Simulation summary

PBEsol+DMFT gives FeNi8Cu2 [C2/m] a calculated electronic band gap of 0.0 eV.

PET-OMat-S+D3(BJ) (machine-learned potential) gives Sb4Te2S [R-3m] (remark: doubtful: it relaxed to a cell whose proportions differ from the given one's by over 8%) a bulk elastic modulus of 39 GPa.

mBEEF gives AgGe2Te3 [C2/m] (C2/m site ordering) a density of states within about 0.4 eV of the Fermi energy of 0.400 states/eV per atom.

r2SCAN meta-GGA gives CaCrMoO6 [Cm] an average volume per atom of 15 Å^3/atom.

PET-OMat-S (machine-learned potential) predicts that Mo2Ir3Co3 [P-6m2] has a ΔEf of -0.2 eV atom⁻¹.

PBEsol+DMFT predicts that Mn3As [P6322] (remark: not the ground state) has a largest lasting magnetic moment of any d shell in the paramagnetic regime of 2.574 Bohr magnetons and a maximum instantaneous local moment of a d shell of 2.999 Bohr magnetons.

DFT-LDA predicts that TiRh4In3 [I4/mmm] (remark: doubtful: it includes the strain energy of another functional's geometry) has a ΔEf of -0.6 eV atom⁻¹.

GGA-PBEsol gives CsCuF6 [R-3] an average volume per atom of 16 Å^3/atom.

TM gives V3W2Al [P4/mmm] an average volume per atom of 14 Å^3/atom.

HSE06@PBE predicts that KSrCO3F [P-6m2] has a calculated electronic band gap of 6.0 eV. In experiments on it, the optical gap is 6.36 eV (single crystal, UV transmission cut-off wavelength).

MN12-SX predicts that fcc Ir [Fm-3m] (+3% biaxial strain in the (110) plane, other dimensions held) has a density of states within about 0.2 eV of the Fermi energy of 0.662 states/eV per atom and an average vF of 10.12 10⁵ m/s.

AM05 gives LiCa2AgCl6 [R3] (-1% isotropic strain within the (0001) plane) a total energy per atom referenced to zero strain of 0.616 meV/atom and a mean biaxial stress (tension positive) of -0.409 GPa.